Computed values

We ran PBE on rhombohedral AgCu$_{2}$Co$_{2}$ [R3m] (in the unit cell of AgCu$_{2}$Al$_{2}$) and found that its calculated band-gap energy is 0.00 eV.
We ran LDA on orthorhombic CrCTe [Pmn2$_{1}$] ((010) biaxial strain, ε$_{∥}$ = +2%, ε$_{⊥}$ = 0) and found that its calculated band-gap energy is 0.00 eV.
We ran PBE on monoclinic ordered Zr$_{0.25}$Ti$_{0.75}$Si$_{0.5}$Ge$_{0.5}$ [Pm] (-1% (001) biaxial strain) and found that its calculated band-gap energy is 0.00 eV.
We ran PBEsol on tetragonal ordered Hf$_{0.5}$Zr$_{0.5}$O$_{2}$ [P$\bar{4}$m2] and found that its calculated band-gap energy is 4.19 eV.
When orthorhombic MnFe$_{2}$Ni$_{9}$ [Cmmm] (at p = 9 GPa) is calculated with PBEsol, the calculated band-gap energy is 0.00 eV.
When monoclinic Ga$_{5}$AlN$_{6}$ [Cm] (+1.5% (100) biaxial strain) is calculated with RPBE, the calculated band-gap energy is 1.76 eV.
When BaCaZr2O6 [Amm2] (on the lattice of BaSrZr2O6) is calculated with LDA, the calculated band-gap energy is 3.28 eV.
We ran HSE06@PBE on orthorhombic NaLi$_{2}$S$_{3}$ [Amm2] and found that its calculated band-gap energy is 1.22 eV.
When a sheet of Sb$_{2}$Te$_{3}$ is calculated with PBE+D4, the calculated band-gap energy is 0.76 eV.
We ran HSE06@PBE on trigonal ordered WSe$_{0.5}$Te$_{1.5}$ [P3m1] (at p = 4.5 GPa) and found that its calculated band-gap energy is 0.82 eV.
When InAl2BN4 [Cm] is calculated with HSE06@PBE, the calculated band-gap energy is 2.85 eV.
When rhombohedral ordered Ga$_{0.5}$Al$_{1.5}$O$_{3}$ [R$\bar{3}$] (in the unit cell of InAl$_{3}$O$_{6}$) is calculated with PBE, the calculated band-gap energy is 3.81 eV. As measured, Ga0.5Al1.5O3 (alloy, R-3c) has a band gap of 7.88 eV (film, XPS energy-loss onset).
We ran B3LYP on trigonal Si$_{3}$Ge$_{2}$Sn [P3m1] ((0001) biaxial strain, ε$_{∥}$ = +1%, ε$_{⊥}$ = 0) and found that its calculated band-gap energy is 1.30 eV.
We ran PBE on spinel ZnCr$_{2}$Se$_{4}$ (remark: doubtful: the gap is so narrow that the bands may be crossed or inverted) and found that its calculated band-gap energy is 0.11 eV. In the lab, ZnCr2Se4 (Fd-3m) shows an optical gap of 1.28 eV (spinel, absorption edge).
When tetragonal PbTiO3 [P4mm] (+1.6% biaxial strain in the (001) plane) is calculated with GW (G0W0 from PBE), the calculated band-gap energy is 3.15 eV.
We ran revPBE on BaIn4Si3 [P4/mmm] and found that its calculated band-gap energy is 0.00 eV.